First-principles data

When EuCuCmTe3 (space group Cmcm, orthorhombic) is calculated with r²SCAN+rVV10, the average Bader volume of Eu is 22.1 Å^3, the average Bader volume of Cu is 16.1 Å^3, the Bader basin volume averaged over Cm sites is 21.1 Å^3 and the average Bader volume of Te is 38.9 Å^3.

When C13H15O4P (space group P21, monoclinic) is calculated with r²SCAN+rVV10, the average net Bader charge per C atom is 0.00 e, the average net Bader charge per H atom is 0.14 e, the average net Bader charge per P atom is 3.61 e and the average net Bader charge per O atom is -1.41 e.

We ran r²SCAN on As2GeLi2 (space group P21/c, monoclinic) and found that its electric field gradient (EFG) Vzz at germanium nuclei is -5.98 ×10²¹ V/m², its η of the EFG at Ge is 0.37, its unsigned quadrupole coupling constant (QCC) of Ge is 28.3 MHz and its highest NQR transition frequency for Ge is 4.67 MHz.

We ran r²SCAN+rVV10 on K2Se3Sn (space group P-1, triclinic) and found that its average net Bader charge per K atom is 0.82 e, its average net Bader charge per Sn atom is 1.25 e and its average net Bader charge per Se atom is -0.96 e.

When PdCuAl3 (space group P3m1) is calculated with r²SCAN (remark: metallic, and in good metals electrons carry most of the heat), the K/μ is 1.65, the longitudinal elastic wave velocity (vl) is 6.52 km s⁻¹, the vt is 3.77 km s⁻¹, the mean acoustic wave velocity is 4.18 km s⁻¹, the Debye temperature TD is 502 K and the minimum lattice thermal conductivity is 1.3 W/mK.

When Ag2Al2Te3S (space group C2) is calculated with r²SCAN+rVV10, the elastic constant C46 is -0.7 GPa.

We ran r²SCAN+rVV10 on Ba2MnS5Sc (space group Cmc21, orthorhombic) and found that its energy above the hull (EAH) is 63 meV per atom, its energy of cohesion is 5.01 eV per atom and its calculated density is 4.00 g/cm3.

We ran r²SCAN on LaN3TaZr (space group P21/m, monoclinic) and found that its number of 5d electrons per lanthanum atom in filled states is 1.7, its La 5d-band center vs. EF (occupied states) is -3.50 eV, its number of 4f electrons per lanthanum atom in filled states is 0.3, its La 4f-band center vs. EF (occupied states) is -2.54 eV, its number of 4d electrons per zirconium atom in filled states is 2.3 and its Zr 4d-band center vs. EF (occupied states) is -3.56 eV.

We ran r²SCAN on Ga6Gd (space group P4/nbm, tetragonal) and found that its calculated density is 7.17 g/cm3.

When Br2Cl4NiRb2 (space group I4/mmm, tetragonal) is calculated with r²SCAN+U+rVV10, the number of 3p electrons per chlorine atom in filled states is 5.5 and the chlorine 3p band centre (filled states only, valence band top at zero) is -2.09 eV.

When cesium tetrathiomolybdate (Cs2MoS4) (space group Pnma, orthorhombic) is calculated with r²SCAN+rVV10, the average volume per atom is 32.7 Å3/atom. Experimentally, Cs2MoS4 (Pnma) has a volume of 33.24 Å³/atom (diffraction).

We ran r²SCAN+rVV10 on lanthanum monotelluride (LaTe) (space group P63/mmc, hexagonal) and found that its perceptual lightness L* is 52, its CIELAB red-green coordinate a* is 7, its yellowness (b*) is -10 and its colour coordinate C* (CIELAB) is 12.

When FeSbTe (space group P21/c) is calculated with r²SCAN, the formation energy from the elements is 0.02 eV per atom.

We ran r²SCAN+rVV10 on La4SSiTe2 (space group P2/m, monoclinic) and found that its shortest La–Si bond length is 2.99 Å, its shortest La–S bond length is 3.01 Å and its shortest La–Te bond length is 3.26 Å.

We ran r²SCAN on CuGa4Pd3Y2 (space group P-4m2, tetragonal) and found that its formation energy from the elements is -0.73 eV per atom.

When BaBi3Sc (space group Pbcm, orthorhombic) is calculated with r²SCAN+rVV10, the density of states at the Fermi level is 0.51 per eV per atom.

When F4NaYb (space group P1, triclinic) is calculated with r²SCAN, the energy offset to the valence-band maximum of the other spin channel is 0.98 eV.

When IrNi4Pd3 (space group I4/mmm, tetragonal) is calculated with r²SCAN, the real dielectric function ε1(633 nm) is -18 and the imaginary dielectric function ε2(633 nm) is 22.

When MgCr3(SO4)3(SeO4)3 (space group P1) is calculated with r²SCAN+U, the energy above the hull (EAH) is 10 meV per atom and the calculated density is 3.33 g/cm3.

When Cl4K2O2Os (space group I4/mmm, tetragonal) is calculated with r²SCAN, the number of 3p electrons per chlorine atom in filled states is 5.5 and the chlorine 3p band centre (filled states only, valence band top at zero) is -2.39 eV.

We ran r²SCAN on Au5Zn (space group P4/mmm, tetragonal) and found that its elastic constant C11 is 169 GPa, its elastic constant C12 is 131 GPa, its elastic constant C13 is 141 GPa, its elastic constant C33 is 155 GPa, its elastic constant C44 is 30.8 GPa and its elastic constant C66 is 17.4 GPa.

When molysite (iron(III) chloride) (space group R-3, rhombohedral) is calculated with r²SCAN+U+rVV10, the shear modulus is 12.0 GPa, the E is 30.0 GPa, the Poisson's ratio (μ) is 0.25, the calculated density is 2.92 g/cm3, the modulus of hydrostatic compression is 18.1 GPa and the A^U is 2.4. In experiments on FeCl3 (R-3), the density is 2.9 g/cm³ (molysite, measured specific gravity).

We ran r²SCAN on CaRuIrP2 (space group I-4m2) and found that its number of 4d electrons per ruthenium atom in filled states is 7.5, its Ru 4d-band center vs. EF (occupied states) is -3.33 eV, its number of 5d electrons per iridium atom in filled states is 8.0, its Ir 5d-band center vs. EF (occupied states) is -4.19 eV, its number of 3p electrons per phosphorus atom in filled states is 3.6 and its P 3p-band center vs. EF (occupied states) is -5.71 eV.

We ran r²SCAN on Ni2RhV2 (space group C2/m, monoclinic) and found that its orbital-resolved DOS at EF for V 3d (eV⁻¹ per V atom) is 0.96, its orbital-resolved DOS at EF for Ni 3d (eV⁻¹ per Ni atom) is 0.52 and its orbital-resolved DOS at EF for Rh 4d (eV⁻¹ per Rh atom) is 0.46.